We ran r2SCAN+D3(BJ) on 2H β-gallium monoselenide (-1% uniaxial strain parallel to [11-20]) and found that its calculated energy band gap is 1.48 eV. In experiments on unstrained GaSe (P63/mmc), the band gap is 2.0 eV.
When CoPd3In2 [Cm] is calculated with HSEsol, the calculated energy band gap is 0.00 eV.